Simulation summary

Within TPSS, tetragonal CuO (space group No. 131) (+4.5% (100) biaxial strain) is found to have a calculated bandgap of 0.00 eV. In experiments on SnSSe (alloy, P-3m1), the band gap is 1.59 eV (nanostructure, diffuse reflectance). SnSSe (space group P3m1) was studied in HSE06@PBE, where its calculated bandgap equals 0.96 eV. Measurements on unstrained KTaO3 (Pm-3m) find a band gap of 3.55 eV (295 K, spectroscopic ellipsometry). KTaO3 (space group Pm-3m) (-4.5% uniaxial strain along [111]) was studied in HSE06@PBE, where its calculated bandgap equals 3.69 eV. orthorhombic S₄SnSr₂ (space group No. 40) ((010) in-plane biaxial strain of +2.4%, no out-of-plane cell relaxation) was studied in GGA-PBEsol, where its calculated bandgap equals 2.34 eV. Experiment gives AlN (P63mc) a band gap of 6.2 eV (2H, 300 K). Within optB88-vdW, w-AlN is found to have a calculated bandgap of 4.23 eV. A nanosheet of S₄Se₂Zr₃ was studied in HSE, where its calculated bandgap equals 1.44 eV. tetragonal ordered Ge₀.₅Si₀.₅S₂ (space group No. 82) was studied in PBE+D3(BJ), where its calculated bandgap equals 2.31 eV. As measured, unstrained Se2W (2H, P63/mmc) has a band gap of 1.2 eV (bulk, indirect). hexagonal Se₂W (space group No. 194) (fixed WS₂ cell) was studied in HSE06@PBE, where its calculated bandgap equals 1.06 eV. Ge9Si (space group I-4m2) was studied in HSE (remark: doubtful: the step to a band edge, which was taken from another method's bands, may not hold here), where its calculated bandgap equals 0.89 eV. Within GGA-PBEsol, rhombohedral Co₂Ni₃Si₁₀ (space group No. 166) (ε = +1.5% along [0001], all other strain components zero) is found to have a calculated bandgap of 0.00 eV. tetragonal ordered Zr₀.₆Ti₀.₄O₂ (space group No. 139) (under 3 GPa pressure) was studied in GGA-PBE, where its calculated bandgap equals 1.42 eV. orthorhombic MnNiPdPt (space group No. 47) was studied in LDA, where its calculated bandgap equals 0.00 eV. rhombohedral AlO₃Y (space group No. 167) was studied in PW91, where its calculated bandgap equals 5.08 eV. Within PBE+U, trigonal CoO₂Zn (space group No. 156) (P3m1 site ordering, fraction of unlike pairs = 50%) is found to have a calculated bandgap of 1.00 eV. MnS (space group Cmc21) (on the lattice of MnSe) was studied in BLYP+U, where its calculated bandgap equals 2.90 eV. Experiment gives TlI (Cmcm) a band gap of 2.8 eV. TlI (space group Fm-3m) was studied in r²SCAN, where its calculated bandgap equals 2.56 eV. In experiments on unstrained ClCu (F-43m), the band gap is 3.4 eV (0 K). Within GFN1-xTB (tight binding), beta-ClCu (-0.5% (0001) biaxial strain) is found to have a calculated bandgap of 1.78 eV. Within GLLB-SC, Na2S (space group P63/mmc) is found to have a calculated bandgap of 4.52 eV. Within GGA-PBE, tetragonal InScSe₃ (space group No. 119) (+3% (001) biaxial strain) is found to have a calculated bandgap of 0.20 eV. Within GGA-PBEsol, Ca2CrNiO6 (space group P4/mmm) is found to have a calculated bandgap of 0.00 eV. Experimentally, unstrained AgInS2 (phase not stated) has a band gap of 1.9 eV (300 K, thermal gap). Within GGA-PBE, AgInS2 (space group R-3m) (on the lattice of AgBiS2) is found to have a calculated bandgap of 0.00 eV. Within r²SCAN, orthorhombic F₅IPb₃ (space group No. 36) is found to have a calculated bandgap of 3.49 eV. As measured, unstrained Nb2N (hexagonal, P63/mmc) has a band gap of 0 eV (a metal, no gap). Within GGA-PBE, beta-Nb2N (space group P-31m) (-3.6% biaxial strain in the (0001) plane, other dimensions held) is found to have a calculated bandgap of 0.00 eV. When Sb2Te3 (R-3m) at ambient pressure is measured, the band gap is 0.3 eV (300 K). Sb2Te3 (space group R-3m) (at 4 GPa) was studied in PBE0, where its calculated bandgap equals 0.00 eV.